{"compound": "antifluorite Rb2Se", "space_group": "Fm-3m", "system": "-2.25% biaxial strain in the (001) plane", "method": "PET-OMat-S+D3(BJ) (machine-learned potential)", "average volume per atom [Å^3/atom]": 41.3, "measured": "unstrained Rb2Se (Fm-3m): volume 42.97 Å³/atom (diffraction)"}
{"compound": "A15 niobium stannide", "space_group": "Pm3̄n, No. 223", "method": "MS2", "average volume per atom [Å^3/atom]": 18.3, "measured": "volume 18.64 Å³/atom (diffraction)"}
{"compound": "InAl2P2As", "space_group": "P3m1", "method": "PET-OMat-S (machine-learned potential)", "average volume per atom [Å^3/atom]": 23.5}
{"compound": "PdRh", "space_group": "P4/mmm, No. 123", "method": "DFT (PBE)", "average volume per atom [Å^3/atom]": 14.7}